At the DFT (PBEsol) level, Sr2ZrSnO6 in P4/mmm, tetragonal shows a conduction-band effective mass of 0.36 m₀.
At the HSE06@PBE level, H3TeCCl3 in P21/c shows a calculated Eg^dir of 4.132 eV.
According to DFT (PBE), Pb3Ge5 in Pm, monoclinic has a lowest optical-branch frequency at the BZ center (negative for an imaginary mode) of 23.05 cm-1.
According to SevenNet-0 (machine-learned potential), a sheet of Cd2ZnCl6 (+1.2% equibiaxial in-plane strain) has a lowest optical-branch frequency at the BZ center (negative for an imaginary mode) of 39.41 cm-1.
According to revPBE, Sn (tin) in Pmmn, orthorhombic (remark: doubtful: it includes the strain energy of another functional's geometry) has a ΔE relative to Pm-3m of -37.78 meV/atom.
According to PBE+D3(BJ), Ca2GeO4 in P21/c has a calculated band-gap energy of 3.91 eV.
At the PBE+D3(BJ) level, CaGe2 (calcium digermanide) in P-3m1, trigonal shows a heat of formation of -0.53 eV per atom.
At the PBE+D3(BJ) level, Cu3TeS3Cl in R3m (-2.4% biaxial strain in the (10-10) plane) shows a conduction-band effective mass of 0.35 m₀.
At the DFT-LDA level, CoNi4Si10 in I4/mmm (-2% uniaxial strain along [100]) shows a density of states within about 0.4 eV of the Fermi energy of 0.239 states/eV per atom.
According to DFT (PBE), a sheet of InSbSTe2 (on the lattice of BiSbSTe2) (remark: without LO-TO splitting) has a top zone-centre optical mode of 216 cm-1.
At the DFT (PBE) level, Ba2ZrSnO6 in P4/mmm (P4/mmm order with 33% unlike pairs) shows a calculated band-gap energy of 2.07 eV. When BaZr0.5Sn0.5O3 (alloy, Pm-3m) is measured, the band gap is 4.2 eV (UV-vis diffuse reflectance at room temperature).
At the DFT (PBE) level, wurtzite Si0.5Ge0.5 in P6_3mc, hexagonal shows a bulk modulus B0 of 75 GPa.